Calculated properties

We ran PBEsol on BaCoNiAs2 (barium cobalt nickel arsenide) in I-4m2, #119 (on the lattice of BaCoNiP2) and found that its lowest optical phonon at the zone centre (negative if imaginary) is 118.1 cm⁻¹. We ran vdW-DF3-opt2 on Ta5NbN6 (tantalum niobium nitride) in Imm2, #44 (remark: doubtful: it includes the strain energy of another functional's geometry) and found that its formation energy is -1.40 eV per atom. We ran PBEsol on AlBiO3 (aluminum bismuth oxide) in C2/m, #12 (+2% biaxial strain in the (001) plane) and found that its volume is 12.4 Å³ per atom. When InAl2N3 (indium aluminum nitride) in P-3m1, #164 (+3% uniaxial strain along [1-100], other dimensions held) is calculated with HSE06, the calculated band gap is 3.49 eV. When vanadium disulfide in R3m, #160 (-1.2% uniaxial strain along [1-100]) is calculated with rVV10, the magnetic moment is 0.29 μB per atom. We ran SevenNet-l3i5+D3(BJ) (machine-learned potential) on CdHgSeTe in R3m (+2% biaxial strain in the (0001) plane) and found that its volume is 32.7 Å³ per atom. We ran WC on Ta2ZrMoP4 (tantalum zirconium molybdenum phosphide) in Pmm2, #25 (remark: doubtful: it includes the strain energy of another functional's geometry) and found that its formation energy is -0.99 eV per atom. Measurements on Cd0.2Hg0.8Te (alloy, F-43m) find a hole mass of 0.7 m_e (heavy holes, analysis of Hall coefficient and conductivity). Measurements on Cd0.2Hg0.8Te (alloy, F-43m) find a band gap of 0.16 eV (298 K, optical absorption). When ordered Cd0.2Hg0.8Te in R3m, #160 is calculated with HISS, the calculated smallest direct gap is 0.478 eV and the hole mass (harmonic mean over directions) is 0.085 m_e. When Ag2GeMoN4 in I-4, #82 is calculated with HSE06 (remark: without LO-TO splitting), the highest zone-center phonon is 974 cm⁻¹. When intermetallic Hf2Sn in I4/mcm, #140 (on the lattice of Hf2Ge) is calculated with HSE06, the density of states within about 0.2 eV of the Fermi level is 0.272 states/eV per atom. When intermetallic YScGa in P4/nmm, #129 is calculated with MACE-MPA-0 (machine-learned potential), the lowest optical phonon at the zone centre (negative if imaginary) is 84.62 cm⁻¹. When ordered Mg0.25Cd0.25Hg0.5Se in I-42m, #121 (+0.8% uniaxial strain along [100]) is calculated with PET-OMAD-S+D3(BJ) (machine-learned potential), the lowest optical phonon at the zone centre (negative if imaginary) is 14.30 cm⁻¹. When In2AlNSb2 in P3m1 is calculated with r²SCAN+rVV10, the volume is 25.7 Å³ per atom. When V5Si (vanadium silicide) in Cmmm, #65 is calculated with PBEsol, the density of states within about 0.2 eV of the Fermi level is 0.957 states/eV per atom, the shear modulus (Hill average) is 62.64 GPa, the Young's modulus (Hill average) is 170.4 GPa, the Drude plasma energy (mean over directions) is 3.379 eV, the resistivity times mean free path, ρλ (mean over directions) is 12.08 10⁻¹⁶ Ω m² and the Poisson's ratio (Hill average) is 0.360. We ran PBEsol on CoRu3Ni4 in P4/mmm (on the lattice of CoPt3Ni4) (remark: without LO-TO splitting) and found that its highest zone-center phonon is 228 cm⁻¹. When intermetallic Fe5Ni in P4/mmm, #123 (+1.5% uniaxial strain along [001]) is calculated with r²SCAN (remark: not the ground state), the magnetic moment is 2.41 μB per atom. When intermetallic TaGa in Cmmm, #65 is calculated with LDA, the mean Fermi velocity is 5.817 10⁵ m/s. When Sc2Al3N5 in Imm2 is calculated with r²SCAN, the lowest optical phonon at the zone centre (negative if imaginary) is 159.1 cm⁻¹, the mean electronic relative permittivity is 5.254 and the long-wavelength refractive index (mean over directions) is 2.292. We ran mBEEF on Ti4CP2N in P-3m1, #164 and found that its density of states within about 0.2 eV of the Fermi level is 0.414 states/eV per atom. When GaBiS2 (gallium bismuth sulfide) in P2/c, #13 is calculated with OFR2, the calculated band gap is 0.00 eV. When ordered Mg0.4Cd0.2Zn0.4O in R-3m, #166 (+0.75% uniaxial strain along [1-100]) is calculated with PET-MAD-S 1.6 (machine-learned potential), the volume is 10.2 Å³ per atom. When ordered Mg0.5Zn0.5Se in P3m1, #156 is calculated with GLLB-SC, the electron effective mass is 0.16 electron masses. When CdSiN2 in I-42d is calculated with HSE06, the formation energy is -0.61 eV per atom. When intermetallic Ir2Zn3 in P-3m1, #164 is calculated with HSE06, the bulk modulus is 152 GPa. We ran PBEsol on Ca2LaO3 (calcium lanthanum oxide) in P-3m1, #164 and found that its volume is 14.5 Å³ per atom. We ran r²SCAN on Al5P2As3 in I-4m2 (at 6 GPa) (remark: without LO-TO splitting) and found that its highest zone-center phonon is 481 cm⁻¹. When Ag2ZnSnS2Se2 in Fmm2, #42 is calculated with PBEsol, the lowest optical phonon at the zone centre (negative if imaginary) is 35.54 cm⁻¹. As measured, unstrained GaAs (cubic, F-43m) has a band gap of 1.35 eV. When gallium arsenide (+4.5% uniaxial strain along [001]) is calculated with r²SCAN, the calculated band gap is 0.64 eV. When MgHfPtZn in F-43m (+1.5% biaxial strain in the (001) plane) is calculated with HSE12s (remark: without LO-TO splitting), the highest zone-center phonon is 276 cm⁻¹. We ran r²SCAN on KHI2 in I4/mcm and found that its static dielectric constant is 9.8. When Al6As5Sb in P3m1, #156 (-1.5% biaxial strain in the (0001) plane) is calculated with PBEsol, the energy relative to the unstrained cell is 5.196 meV/atom and the mean in-plane stress, positive in tension is -2.324 GPa. We ran DD-r²SCANH on BeMgZn2S4 (beryllium magnesium zinc sulfide) in P-42m, #111 and found that its calculated band gap is 4.87 eV.